With GGA-PBE, we obtain for Cs$_{2}$PbGeI$_{6}$ [P4/mmm] (at 1.5 gigapascals) an electron effective mass m* of 0.14 m0.

Calculations on MgO with r²SCAN yield a V/N of 9.3 Å^3/atom. As measured, it has a volume of 9.33 Å³/atom (diffraction).